Calculated properties

## cubic In2O3
PBE results
G_iso: 57.0 GPa
E_iso: 151 GPa
Poisson coefficient ν in the isotropic approximation: 0.324
elastic stiffness c11: 221 GPa
elastic stiffness c12: 104 GPa
elastic stiffness c13: 104 GPa
experiment: In2O3 (phase not stated): Young's modulus 160.03 GPa (film, 298 K, crystallised by plasma bombardment at -800 V bias, on glass, 30 nm indentation depth, nanoindentation)

## higher manganese silicide Mn15Si26
r2SCANh results
calculated smallest valence-to-conduction band separation at the same k-point: 0.45 eV
experiment: band gap 0.7 eV (single crystal, thermal gap, extrapolated to 0 K, corrected for MnSi precipitates, resistivity vs temperature)

## kesterite-type Cu2ZnGeSe4, r2SCAN-optimized structure
HISS results
calculated smallest valence-to-conduction band separation at the same k-point: 1.48 eV
experiment: band gap 1.38 eV (powder, diffuse reflectance)

## calomel (HgCl), after r2SCAN+rVV10 structural relaxation
HSE06 results
calculated smallest valence-to-conduction band separation at the same k-point: 3.93 eV

## ilmenite FeTiO3 [R-3]
optB86b-vdW results
magnetization M: 0.8 μ_B/atom

## Ce1 Na1 P2 Se6 [P2_1/c]
HSE06+D3 results
length of lattice vector a: 11.947 Å
lattice parameter b: 7.566 Å
c: 11.487 Å
lattice parameter β: 112.00 deg

## Cl3 Ta1 [C2/m]
PBEsol results
length of lattice vector a: 6.117 Å
lattice parameter b: 9.731 Å
c: 6.750 Å
lattice parameter β: 103.93 deg

## Ba1 N6 [P2_1/m]
B3LYP results
V/N: 17 Å³ per atom

## Cs1 Hg1 Se3 Y1 [Cmcm]
r2SCAN+D3 results
ΔE_f: -1.5 eV atom⁻¹

## Sr2YbNbO6 [P21/c]
PBEsol results
magnetization M: 0.1 μ_B/atom

## Cr1 P4 [C2/c]
vdW-DF2 results
V/N: 17 Å³ per atom

## Cs1 Se3 Y1 Zn1 [Cmcm]
PBEsol results
calculated energy gap: 2.0 eV
experiment: band gap 2.41 eV (orthorhombic, single crystal, (010) face)